Simulation summary

| Formula | Space group | System | Theory | Average volume per atom [A^3/atom] | expt. |
|---|---|---|---|---|---|
| Sc2Ti2GaGe (scandium titanium gallium germanide) | P4mm | 1 + 1 superlattice | PET-OMat-S (machine-learned potential) | 19 | - |
| Ta6AgAu | P4/mmm | 2 + 2 superlattice | EAM (force field) | 18 | - |
| AIS | R3m | - | GGA-PBEsol | 24 | AgInS2 (R-3m): volume = 19.76 Å³/atom (diffraction) |
| SmScAs2 (samarium scandium arsenide) | R-3m | - | GGA-PBEsol | 23 | - |
| Ca2PtRhSi2 | P-4m2 | 1 + 1 superlattice | LAK | 20 | - |
| 1T-titanium(IV) sulfide | - | - | HSE06+D3 | 19 | volume = 18.96 Å³/atom (diffraction) |
| La2Ni2SnSiN2 | P4mm | 1 + 1 superlattice | GGA-PBEsol | 16 | - |
| TaNbAu6Zn4 | P4/mmm | 2 + 2 superlattice | r²SCAN | 16 | - |
| BaPt2Ag2Au intermetallic | Cccm | - | GGA-PBEsol | 20 | - |
| Cu2CdGeSe2S2 | Fmm2 | 1 + 1 superlattice | r²SCAN | 21 | - |
| PdAg2Au2 intermetallic | Pmmn | 2 + 2 superlattice | GGA-PBEsol | 16 | - |
| MoWN2 | P-6m2 | 2 + 2 superlattice | SevenNet-l3i5 (machine-learned potential) | 10 | - |
| EuZnGe (europium zinc germanide) | P63/mmc | - | MACE-MPA-0 (machine-learned potential) | 23 | - |
| ZnCdC2N4 | P-3m1 | 3 + 3 superlattice | rVV10 | 12 | - |
| MoPt2Pd2 intermetallic | C2/m | - | EAM (force field) | 15 | - |
| Nb2CoIrNi8 intermetallic | Pmn21 | 2 + 2 superlattice | PET-OMat-S (machine-learned potential) | 12 | - |